| compound | symmetry | case | theory | remark | result | expt. |
|---|---|---|---|---|---|---|
| BaCe2Ir5 | R-3m, #166 | no spin | r2SCAN meta-GGA | - | cell volume per atom 25.9 Å³ per atom | - |
| LaHfTaO6 | P312, #149 | - | r2SCAN meta-GGA | - | cell volume per atom 14.3 Å³ per atom | - |
| Mg3Si2 | P4/mbm, #127 | (111) face | r2SCAN meta-GGA | - | surface energy σ 0.86 J m⁻² | - |
| TiCoSi | Pnma, #62 | (101) face | RPBE | on (101), next to Co, Si and Ti, at a higher saddle than the lowest, with the bond at 1.81 Å | transition-state energy ETS for dissociative adsorption of N2 with the RPBE functional 0.51 eV | - |
| Rb3TaO4 | Pnma, #62 | - | HSE06 hybrid DFT | - | calculated bandgap 5.16 eV | - |
| Al2SeO6 | P4_2/mnm, #136 | - | r2SCAN meta-GGA | - | heat of formation -2.09 eV per atom | - |
| TlGd4Al3Ta2O16 | P2_1/c, #14 | - | r2SCAN meta-GGA | the magnetic order is undecided | maximum local moment m_max 6.87 μB; saturation magnetic polarisation Js 0.00 T; energy advantage of parallel spin alignment over the best alternative arrangement -2 meV per magnetic atom | - |
| Sr3IrO6 | R-3c, #167 | (11-23) face | r2SCAN meta-GGA | may be polar | surface energy σ 1.07 J m⁻² | - |
| Mn2SnO6 | P4_2/mnm, #136 | (111) face | r2SCAN meta-GGA | - | surface energy σ 1.55 J m⁻² | - |
| Rb2Ti30Mo6N39 | P-31m, #162 | - | r2SCAN meta-GGA | - | cell volume per atom 10.2 Å³ per atom | - |
| CoS | F-43m, #216 | - | r2SCAN+rVV10 | - | cell volume per atom 17.4 Å³ per atom | CoS (P63/mmc): volume = 12.66 Å³/atom (diffraction) |
| Na3SrTa4O12 | Im-3 | (301) surface | r2SCAN meta-GGA | - | surface energy σ 1.48 J m⁻² | - |
| CuAu2Zn2Ga | P-3m1, #164 | - | r2SCAN meta-GGA | - | heat of formation -0.12 eV per atom | - |
| Cs2CaCl4 | I4/mmm, #139 | - | HSE06 hybrid DFT | - | calculated bandgap 6.42 eV | - |
| KNaGa2Ti4O12 | P-1, #2 | - | r2SCAN+rVV10 | - | cell volume per atom 12.6 Å³ per atom | - |
| Ti13Si4B22 | Pmmm, #47 | - | DFT (PBEsol) | - | cell volume per atom 9.2 Å³ per atom | - |